DFT results

When a (110) slab of TiNi2Cu intermetallic (P4/mmm, tetragonal) (4.3 Å thick) is calculated with HSE12, the DOS within ~0.2 eV of EF is 0.308 states/eV per atom.
We ran PBEsol on a (110) slab of Ti3GeC (Cmcm, orthorhombic) (12.1 Å thick) and found that its DOS within ~0.2 eV of EF is 0.806 states/eV per atom.
When UCu2P2 (P-3m1) is calculated with rev-vdW-DF2+SOC, the DOS within ~0.2 eV of EF is 0.888 states/eV per atom, the largest local magnetic moment (spin contribution) is 1.692 Bohr magnetons and the maximum absolute site-resolved orbital moment m_orb is 1.954 Bohr magnetons. Experiment gives it an ordered moment of 2 μB (for U).
We ran vdW-DF3-opt1 on a (11-20)-oriented film of gold bismuth arsenide AuBi2As (about 10 Å thick, orientation given in the ordered crystal's axes, with nickel in place of the outermost gold) (remark: doubtful) and found that its DOS within ~0.2 eV of EF is 0.602 states/eV per atom.
When NiSn (P6/mmm) is calculated with r2SCAN+rVV10, the DOS within ~0.2 eV of EF is 0.596 states/eV per atom.
We ran r2SCAN+SOC on the (100) surface of Mg3La2Pd2 (C2/m) (14.4 Å film) and found that its DOS within ~0.2 eV of EF is 0.657 states/eV per atom.
When SrScSn intermetallic (P4/nmm, tetragonal) is calculated with MS1, the DOS within ~0.2 eV of EF is 1.361 states/eV per atom.
We ran HSE06 on a (110) slab of ZrRh5Al4 intermetallic (P4/mmm, tetragonal) (8.4 Å thick) and found that its DOS within ~0.2 eV of EF is 0.406 states/eV per atom.